DFT results

Ruddlesden-Popper dibarium stannate [I4/mmm], -0.5% uniaxial strain parallel to [001] by mBEEF → V/N 16.5 A^3/atom [experimental value: unstrained Ba2SnO4 (I4/mmm): volume 16.17 Å³/atom (diffraction)]
trigonal HfPtSe₃Te [P3m1] by r²SCAN+D3(BJ) → V/N 25.0 A^3/atom
orthorhombic Ga₂AlNSb₂ [Imm2] by DFT (LDA) → V/N 20.5 A^3/atom
tetragonal LaAuN [P4/nmm] by DFT-r2SCAN → V/N 18.4 A^3/atom
orthorhombic CdMg₂STe₂ [C222] by SOGGA → V/N 26.1 A^3/atom
trigonal KSrRhF₆ [P312], (112̄0)-plane biaxial strain: +0.5% by SevenNet-l3i5 (machine-learned potential) → V/N 17.3 A^3/atom
wurtzite InN [P63mc] by PET-OMat-S (machine-learned potential) → V/N 16.1 A^3/atom [experimental value: volume 15.39 Å³/atom (diffraction)]
tetragonal LaRu₂SiAs [I4mm] by MS-PBEl → V/N 18.0 A^3/atom
tetragonal MgZnSSe [P4/mmm] by PET-MAD-S 1.6 (machine-learned potential) → V/N 18.4 A^3/atom
V2MoO8 [Cmm2], +2% uniaxial strain along [001] by DFT-r2SCAN → V/N 13.3 A^3/atom [experimental value: unstrained V2MoO8 (Cmm2): volume 13.18 Å³/atom (diffraction)]
TaNb2Cr2Mo [Cmmm], +2.4% biaxial strain in the (010) plane by DFT-HSE06 → V/N 15.7 A^3/atom
orthorhombic HgBe₃Te₄ [Amm2] by DFT-r2SCAN → V/N 25.7 A^3/atom
trigonal MoPt₂Au₂ [P3̄m1], +1% uniaxial strain parallel to [11̄00] by MACE-MPA-0 (machine-learned potential) → V/N 16.6 A^3/atom
Ge3C [C2/m] by DFT-r2SCAN → V/N 16.9 A^3/atom
trigonal MgZnO₂ [P3m1], (4,4) superlattice by rigid-ion Morse (force field) → V/N 11.8 A^3/atom
tetragonal Hf₃ZrO₈ [P4̄m2], (100)-plane biaxial strain: -0.75% by DFT-r2SCAN → V/N 11.0 A^3/atom
rhombohedral TaW₄ [R3̄m], (112̄0)-plane biaxial strain: +2% by HISS → V/N 16.4 A^3/atom
MgTe [F-43m] by SevenNet-0 (machine-learned potential) → V/N 34.5 A^3/atom [experimental value: MgTe (P63mc): volume 33.00 Å³/atom (diffraction)]
TiPtAl2 [Fm-3m] by EAM (force field) → V/N 16.6 A^3/atom
rhombohedral Ga₂SeS [R3m], -1% uniaxial strain parallel to [11̄00] by rVV10 → V/N 23.8 A^3/atom
tetragonal CdPbSb₂ [I4̄2d] by MACE-MPA-0 (machine-learned potential) → V/N 36.6 A^3/atom
hexagonal HfNbCGa [P6₃mc] by DFT-PBEsol → V/N 14.9 A^3/atom
tetragonal NiMgS₂ [P4̄m2] by r²SCAN+rVV10 → V/N 18.4 A^3/atom
tetragonal CuScCl₄ [I4̄] by DFT (LDA) → V/N 22.9 A^3/atom